Calculated properties

LDA run on 2H-GaAgO2 (P63/mmc) finished: calculated electronic band gap = 0.5 eV [measured: GaAgO2 (β, cristobalite type): band gap 2.18 eV]
PBE0@PBE run on Mg3Cd2Zn3Se8 (Cmm2) finished: calculated electronic band gap = 3.1 eV
PBE0 run on wurtzite InSb (P63mc) (remark: doubtful: the run may have ended in a false, metastable or unconverged electronic or spin state) finished: calculated electronic band gap = 0.4 eV [measured: InSb (zincblende, F-43m): band gap 0.17 eV (300 K)]
GW (G0W0 from PBE) run on AlInGa2S6 (R3, #146) (remark: doubtful: the step to a band edge, which was taken from another method's bands, may not hold here) finished: calculated electronic band gap = 1.8 eV
r²SCAN run on MoTa2VO8 (Cm, #8) (remark: doubtful: so small a gap may close between the k-points) finished: calculated electronic band gap = 0.1 eV
WC run on FeCo2CSn (P4/mmm, #123), +1.5% biaxial strain in the (001) plane, other dimensions held finished: calculated electronic band gap = 0.0 eV
GW (G0W0 from PBE) run on SbVBr8 (P2), -4.5% biaxial strain in the (010) plane (remark: doubtful: the step to a band edge, which was taken from another method's bands, may not hold here) finished: calculated electronic band gap = 1.1 eV
HSE06@PBE run on ferroelectric LiTaO3 finished: calculated electronic band gap = 5.7 eV [measured: band gap 4.7 eV]
PBE+U run on Sr2ZrTiO6 (I4/m, #87) finished: calculated electronic band gap = 3.0 eV
vdW-DF2 run on Ba2BiTaO6 (R-3), -1% uniaxial strain along [1-100] (remark: doubtful: the cells may differ in a second way, such as a distortion that only some of them made, so their differences needn't come from the stated change) finished: calculated electronic band gap = 2.6 eV [measured: Ba2BiTaO6 (R-3): band gap 3.2 eV (film, 40 nm, optical absorption)]
LDA run on MnCl2 (C2/m, #12) finished: calculated electronic band gap = 1.4 eV
HSE06 run on AlBiO4 (P3_221, #154) finished: calculated electronic band gap = 2.8 eV